We ran HSE06 on r²SCAN geometries on an O atom (bonded to 1 In, 2 Ga and 1 Zn; 3.35 Å from the defect) at interstitial H (charge +1; as a hydroxyl; nearest metals Ga at 2.3 Å, In at 2.5 Å, In at 2.8 Å, In at 3.1 Å and Zn at 3.2 Å) in melt-quenched amorphous InGaZnO4 (quench rate 3 K/ps) (remark: such values missed their lab check; a learned potential made the glass; the sign means little, as η is near 1) and found that its ¹⁷O quadrupole coupling constant (C_Q) is 2.02 MHz.

We ran ωB97M(2)//PBE0-D3(BJ) on the gas-phase reaction NbEt5 → NbEt4 + Et (remark: not checked against measurements) and found that its reaction enthalpy for bond cleavage at 298 K is 196.4 kJ/mol.

We ran r²SCAN on HSE06 geometries on a carbon-for-oxygen substitution in monoclinic HfO2 (space group P21/c, monoclinic) (charge +1, spin 1/2, on the O site with 3 Hf at a mean 2.08 Å, about C1 symmetry, nucleus: O with 3 Hf at 2.05 to 2.13 Å, 2.72 Å from the atom with the most spin) (remark: the sign means little, as η is near 1) and found that its ¹⁷O NQCC is -0.59 MHz.

We ran PBEsol on HSE06 geometries on the aluminum–vacancy complex (Al_Sn–V_O) in cassiterite (SnO2) (charge +2, spin 1/2, about Cs symmetry, nucleus: Al with 5 O at 1.79 to 2.03 Å, part of the defect, 2.03 Å from the atom with the most spin) (remark: the isotropic part lacks core polarization) and found that its isotropic ²⁷Al HFCC is -15.0 MHz and its ²⁷Al dipolar hyperfine coupling b (A∥ = a_iso + 2b) is 0.51 MHz.

We ran PBE0-D3(BJ)//ωB97X-D3(BJ) on the AsBr + Br channel of gas-phase AsBr2 dissociation (remark: not checked against measurements) and found that its bond dissociation energy (BDE) at 0 K is 2.67 eV.

When an isolated pair of neutral Sr and Rh atoms (lowest electronic state found, classical scattering by the repulsive part of the potential, by centre-of-mass energy) is calculated with scalar-relativistic ωB97M-V (remark: not checked against measurements), the diffusion cross section at 100 eV is 4.54 Å², the diffusion cross section at 300 eV is 3.01 Å², the diffusion cross section at 1000 eV is 1.72 Å² and the diffusion cross section at 3000 eV is 0.900 Å².

We ran HSE06 on B2 MgAu (remark: not checked against measurements) and found that its product of bulk resistivity and electron mean free path, ρ₀λ, for constant mean free path is 8.83 ×10⁻¹⁶ Ω m².

When the reaction HfCl4 → HfCl3* + Cl* (dissociative adsorption) on bare Cu2O(111) surface (1.24 nm² supercell) is calculated with transition-state theory on HSE06-D3(BJ)//r²SCAN+rVV10 (remark: r2SCAN+rVV10 missed its lab check on barriers; the reference surface relaxed to a lower form), the log10 k (s⁻¹) for barrier crossing from the adsorbed state, 100 °C is 7.2, the log10 k (s⁻¹) for barrier crossing from the adsorbed state, 200 °C is 8.5, the log10 k (s⁻¹) for barrier crossing from the adsorbed state, 300 °C is 9.4 and the log10 k (s⁻¹) for barrier crossing from the adsorbed state, 400 °C is 10.0.

When the gas-phase reaction Hf(N(CH3)2)3Cp + SiH3NHSiH3 → Hf(N(SiH3)2)(N(CH3)2)3 + CpH (second reactant: a molecular model of an imide bridge; surface modeled: silicon nitride) is calculated with transition-state theory with Eckart tunneling on ωB97M-V//ωB97X-D3(BJ) (remark: not checked against measurements), the common logarithm of the limiting high-pressure reaction probability per collision at 100 °C is -21.8, the common logarithm of the limiting high-pressure reaction probability per collision at 200 °C is -18.8, the common logarithm of the limiting high-pressure reaction probability per collision at 300 °C is -16.8 and the common logarithm of the limiting high-pressure reaction probability per collision at 400 °C is -15.3.

When AlH3Cl on Al/Ir-terminated IrAl(110) is calculated with RPBE//rev-vdW-DF2 (remark: the same calculation in rev-vdW-DF2 missed its lab check; a bond is so stretched that an adsorbate may be little more than its pieces), the formation energy with Al(s), HCl(g) and H2(g) as reference states is -3.07 eV.

We ran harmonic transition-state theory on optB88-vdW//rev-vdW-DF2 on the reaction IrCp(CO)* → Ir(CO)* + (Cp)* on Ir(211) (remark: the same calculation in rev-vdW-DF2 missed its lab check on barriers; no saddle, as the path falls straight to the products) and found that its lg(k_fwd/s⁻¹) at 200 °C is 9.5, its lg(k_fwd/s⁻¹) at 300 °C is 10.1, its lg(k_fwd/s⁻¹) at 400 °C is 10.6 and its log10 of the reverse rate coefficient in s⁻¹ per surface site at 300 °C, for unit coverages of the reacting species is 5.7.

We ran r2SCAN on an O atom (bonded to 3 In and 1 Zn; 2.53 Å from the defect) at interstitial H (charge +1; as a hydroxyl; nearest metals Zn at 2.2 Å, Ga at 2.4 Å, In at 2.5 Å, In at 2.8 Å and In at 2.9 Å) in amorphous phase of In-Ga-Zn-O with 5:1:3 cation stoichiometry (remark: not checked against measurements; a learned potential made the glass; without the cell's charged background, about 0.2 eV higher per unit of positive charge; with the core hole its sign may differ) and found that its initial-state ΔBE(O 1s) vs. the O mean in the defect-free film is 0.27 eV and its O 1s BE shift (initial state only, same atom, defective minus pristine) is 0.17 eV.

We ran LAK on r²SCAN geometries on an In atom (bonded to 6 O; 3.52 Å from the defect) at an O vacancy holding two H (charge +2; as one H on metal and a hydroxyl; the missing O was bonded to 4 In; nearest metals In at 2.0 Å, In at 2.1 Å, In at 2.7 Å, In at 2.8 Å and In at 3.8 Å) in amorphous In2O3 (remark: such values missed their lab check, which had only other elements; a learned potential made the glass) and found that its ¹¹⁵In quadrupole coupling C_Q (eQV_zz/h) is -79 MHz.

Experiment gives MoIr (Pmma) a = 4.429, b = 2.752, c = 4.804 Å (polycrystal, X-ray powder diffraction, on the paper's own axes). We ran r2SCAN on B19 MoIr (short axis b, intermediate axis a, long axis c) and found that its unit cell dimension a is 4.431 angstrom, its length of lattice vector b is 2.759 angstrom and its c-axis length is 4.820 angstrom.

When the band of the C-H stretch of CH3 bonded to O (one mode per cell) at the reacting site after the step O-H* + Hf(OMe)4 → O-Hf(OMe)3* + MeOH on hydroxylated α-Al2O3(0001) surface with 15.3 bridging OH groups per nm² (1.4 nm² surface cell) is calculated with r²SCAN+rVV10 (remark: the product may have lower forms), the average length of the stretching bonds is 1.101 angstrom and the k∥ (Cartesian, interatomic, along the bond) is 27.3 eV/Å².

When a NH2 adsorbate on γ-phase TiAl(110) with Al termination is calculated with rev-vdW-DF2, the closest N(ads)–Al(surf) contact is 1.98 angstrom and the intra-adsorbate N–H bond length is 1.03 angstrom.

When gaseous WO2Et2⁺ (doublet, rearranged, cation of: diethyldioxotungsten) is calculated with ωB97X-D3(BJ), the minimum interatomic separation between W and O is 1.685 angstrom and the minimum interatomic separation between W and C is 2.078 angstrom.

We ran binary-encounter-Bethe (BEB) theory on Hartree-Fock orbitals with an ωB97M-V threshold on gaseous Zr(OiPr)3 (name: triisopropoxozirconium) (remark: not checked against measurements; Hartree-Fock's electronic state may differ from DFT's) and found that its 50 eV total electron ionisation (EI) cross-section is 29.9 Å², its 70 eV total electron ionisation (EI) cross-section is 32.2 Å², its 100 eV total electron ionisation (EI) cross-section is 31.9 Å², its 200 eV total electron ionisation (EI) cross-section is 25.8 Å², its 500 eV total electron ionisation (EI) cross-section is 15.4 Å² and its 1000 eV total electron ionisation (EI) cross-section is 9.39 Å².

When the reaction O-H* + Hf(MeCp)2Me2 → O-Hf(MeCp)2Me* + CH4 (Hf(MeCp)2Me2 = dimethylbis(methylcyclopentadienyl)hafnium) on β-Si3N4(0001) with 6.0 OH/nm² and 6.0 NH/nm² (surface cell area 1.50 nm²) is calculated with r²SCAN+rVV10 (remark: the slab has a lower form), the bond distance of the new Hf-O bond in the final state is 2.04 angstrom.

We ran ωB97M-V/C-PCM//B3LYP-D4 on the reaction of HCl with the Si native oxide cluster model Si(OSiH3)3-H in water, breaking the Si–H bond (extra explicit H2O: 3, etchant: 1 mol/L, preassociated, pathway: direct, no adduct) (remark: this method missed its lab check) and found that its relative Gibbs energy of the pre-reactive complex (25 °C, separated reactants as zero) is 31.8 kJ/mol, its G(TS) − ΣG(isolated reactants) at 25 °C for Si–Cl formation and Si–H scission with transfer of 2 H is 135.7 kJ/mol and its Gibbs free energy of the product complex relative to the separated reactants at 25 °C is -15.4 kJ/mol.

We ran optB88-vdW//rev-vdW-DF2 on CH3NCH on Al-terminated Al3Ta(110) (remark: the same calculation in rev-vdW-DF2 missed its lab check) and found that its ΔE_form with CH4, NH3 and H2 gases as the energy reference is 1.93 eV.

We ran r2SCAN on a free-standing 2.97 nm thick (111) film of Nb (space group Im-3m) (31 atomic layers, 300 K, current along [10-1], by projection on atomic spheres) (remark: a slightly lower magnetic state may exist) and found that its fraction of the ballistic conductance carried by surface states (more than 75% of their weight within 5 Å of the surface) is 0.0 %.

When Mn on Si's site in diamond cubic Si (space group Fd-3m) (charge -1, spin 2, about Cs symmetry, nucleus: Si with 3 Si at 2.32 to 2.36 Å and 1 Mn at 2.43 Å, 2.43 Å from the atom with the most spin, mean of 2 alike) is calculated with r²SCAN on HSE06 geometries (remark: may be spin-contaminated), the local spin population from Voronoi analysis is -0.023 electrons.

We ran r2SCAN on P substituting for Si at the (112)[1-10] symmetric tilt grain boundary in C11b MoSi2 (substituting for Si on the boundary plane, one solute atom per 0.82 nm²) (remark: not checked against measurements; the solute relaxes over 1 Å off that site) and found that its segregation energy from substitutional solution in the MoSi2 bulk (negative when the solute is bound) is -0.78 eV.